Computed values

Q: What does GGA-PBE give for HfCo2Si2 (I4/mmm, #139) (biaxial ε∥ = +1.6%, (001) plane)?
A: The cell volume per atom is 13.6 Å3/atom.

Task: estimate the GGA-PBE result for ScAlO3 (C2/c) (at 8 GPa).
Answer: cell volume per atom 9.3 Å3/atom
Experiment gives ScAlO3 (Pnma) at ambient pressure a volume of 9.30 Å³/atom (diffraction).

Q: What does vdW-DF-cx give for ReO3-type aluminum trifluoride?
A: The cell volume per atom is 12.0 Å3/atom.
In experiments on AlF3 (R-3c), the volume is 10.90 Å³/atom (diffraction).

Task: estimate the PET-OMat-S (machine-learned potential) result for Ni2Ir3Cu (P3m1, #156).
Answer: bulk modulus B 243 GPa

Task: estimate the MACE-MPA-0 (machine-learned potential) result for GeInSbSe4 (I-4m2, #119).
Answer: E_f -0.25 eV atom⁻¹

Q: What does PBEsol+D3(BJ) give for Cd6SSe3Te2 (P3m1, #156)?
A: The computed E_gap is 0.00 eV.

Task: estimate the GGA-PBEsol result for lithium orthogermanate (Li4GeO4) (P-1, #2) (biaxial ε∥ = -2%, (001) plane).
Answer: unit-cell parameter a 5.032 Å, lattice parameter b 5.058 Å, c-axis lattice parameter 7.713 Å, ρ 3.178 g cm⁻³, average distance from each atom to its closest neighbor 1.838 Å and smallest first-neighbour distance of germanium 1.744 Å

Q: What does LDA give for AuIrMn3Mo3 (Pm, #6)?
A: The cell volume per atom is 13.3 Å3/atom.